Simulation summary

spinel CdCr2O4 in Fd-3m by r²SCAN+rVV10 (remark: without LO-TO splitting) -> highest-frequency Γ mode without LO–TO splitting 696 cm-1; vs experimental value: highest zone-centre phonon = 647 cm⁻¹ (cubic spinel, single crystal, 290 K, Raman scattering)
Ag2MoO4 in Fd-3m by r²SCAN+D3 (remark: D3 may have made this false; without LO-TO splitting) -> highest-frequency Γ mode without LO–TO splitting 869 cm-1; vs experimental value: highest zone-centre phonon = 873 cm⁻¹ (powder, micro-Raman)
altaite (PbTe) by HSE (remark: too near zero to be told from an imaginary frequency; without LO-TO splitting) -> highest-frequency Γ mode without LO–TO splitting 14 cm-1; vs experimental value: highest zone-centre phonon = 31.69 cm⁻¹ (300 K, zone-centre TO phonon)
chalcostibite CuSbS2 by revPBE (remark: without LO-TO splitting) -> highest-frequency Γ mode without LO–TO splitting 313 cm-1; vs experimental value: CuSbS2 (chalcostibite, Pnma): highest zone-centre phonon = 335 cm⁻¹ (film, Raman)
monoclinic LaVO4 by optB86b-vdW (remark: without LO-TO splitting) -> highest-frequency Γ mode without LO–TO splitting 876 cm-1; vs experimental value: highest zone-centre phonon = 874.1 cm⁻¹ (monoclinic monazite, powder, 300 K, Raman spectroscopy)
AgAuTe4 in P2/c by OFR2 (remark: without LO-TO splitting) -> highest-frequency Γ mode without LO–TO splitting 171 cm-1; vs experimental value: highest zone-centre phonon = 158 cm⁻¹ (300 K, polarized Raman)
Na2Ti3O7 in P21/m by optB88-vdW (remark: without LO-TO splitting) -> highest-frequency Γ mode without LO–TO splitting 883 cm-1
tarapacaite (K2CrO4) by BEEF-vdW (remark: without LO-TO splitting) -> highest-frequency Γ mode without LO–TO splitting 921 cm-1